DFT results

We ran DFT-PBEsol on monoclinic Ta6O in C2/m (at 20 GPa) and found that its atomic volume is 14.8 Å³/atom.

When trigonal ZrLiSe2 in P-3m1 is calculated with PET-MAD-S 1.6 (machine-learned potential), the atomic volume is 20.2 Å³/atom.

We ran rSCAN on cubic PtZnSb in F-43m and found that its atomic volume is 19.8 Å³/atom.

We ran MACE-MPA-0 (machine-learned potential) on trigonal BiAlRbH in P3m1 and found that its atomic volume is 28.8 Å³/atom.

When TaZnBi in I4/mmm is calculated with DFT-PBEsol, the atomic volume is 20.3 Å³/atom.

We ran DFT-PBEsol on tetragonal InAu2PdSb2 in P-4m2 and found that its atomic volume is 22.5 Å³/atom.

We ran r2SCAN+SOC on trigonal Sn7Ge3PbSi in P3m1 and found that its atomic volume is 31.1 Å³/atom.

Measurements on GaAs (F-43m) find a volume of 22.59 Å³/atom (diffraction). When SC16 GaAs in Pa-3 is calculated with SevenNet-l3i5 (machine-learned potential), the atomic volume is 21.9 Å³/atom.

When monoclinic Na2KH3F6 in C2/m is calculated with DFT-PBEsol, the atomic volume is 13.4 Å³/atom.

We ran DFT-r2SCAN on rhombohedral ErRbTe2 in R-3m and found that its atomic volume is 37.4 Å³/atom.

When orthorhombic MoTiSi in Ima2 is calculated with DFT-PBEsol, the atomic volume is 14.6 Å³/atom.

We ran vdW-DF2 on rhombohedral AgKF2 in R-3m and found that its atomic volume is 22.5 Å³/atom.

When tetragonal Ca3PN3 in P4/mmm is calculated with PET-MAD-S 1.6 (machine-learned potential), the atomic volume is 15.0 Å³/atom.

When trigonal Pb4S3Se3Te2 in P3m1 is calculated with r2SCAN+rVV10, the atomic volume is 27.7 Å³/atom.

We ran mBEEF on tetragonal ZnPdRhHf in I-4m2 and found that its atomic volume is 15.2 Å³/atom.

When Li2PbGeSe4 in I-42m is calculated with PET-OMat-S (machine-learned potential), the atomic volume is 24.6 Å³/atom.

We ran DFT-HSE06 on monoclinic InAl3P2Sb2 in Cm and found that its atomic volume is 25.8 Å³/atom.

When AuAsS in Cm is calculated with optB88-vdW, the atomic volume is 21.4 Å³/atom.

In the lab, unstrained AlCuO2 (P63/mmc) shows a volume of 9.99 Å³/atom (diffraction). We ran DFT-PBEsol on 2H-AlCuO2 in P63/mmc ((11-20) plane strained biaxially by -2%) and found that its atomic volume is 9.8 Å³/atom.

As measured, Bi2LaLi3 (P-3m1) has a volume of 24.06 Å³/atom (200 K, diffraction). We ran optB88-vdW on trigonal Bi2LaLi3 in P-3m1 and found that its atomic volume is 24.7 Å³/atom.

We ran TPSSh on trigonal Al5GaSbAs5 in P3m1 ((0001) plane strained biaxially by -4.5%) and found that its atomic volume is 22.4 Å³/atom.

We ran r2SCAN+D3(BJ)-ATM on tetragonal PtBaCs2O4 in I-4m2 and found that its atomic volume is 20.2 Å³/atom.

When tetragonal AuPd3 in I4/mmm (at 8 GPa) is calculated with EAM (force field), the atomic volume is 14.7 Å³/atom.

When orthorhombic Sn2CdZnLa3 in Imm2 is calculated with TM, the atomic volume is 28.7 Å³/atom.

We ran PBEsol+SOC on AuPbBi in F-43m and found that its atomic volume is 27.8 Å³/atom.

When orthorhombic CuTa in Pnma is calculated with rev-vdW-DF2, the atomic volume is 15.0 Å³/atom.

When orthorhombic CaSr2BaO4 in Cmmm ((001) plane strained biaxially by -1.6%) is calculated with rigid-ion Morse (force field), the atomic volume is 16.6 Å³/atom.

We ran MACE-MPA-0 (machine-learned potential) on rhombohedral GaAgAu2 in R-3m and found that its atomic volume is 18.0 Å³/atom.

We ran vdW-DF3-opt1 on CdHg3SeS2Te in Cm and found that its atomic volume is 28.8 Å³/atom.

When tetragonal W2HfTa3 in P4/mmm is calculated with DFT-HSE06, the atomic volume is 17.9 Å³/atom.

When orthorhombic ZnCuMg in Imma is calculated with WC, the atomic volume is 14.6 Å³/atom.

We ran DFT-r2SCAN on orthorhombic AlGa3PSb3 in Pmm2 and found that its atomic volume is 26.6 Å³/atom.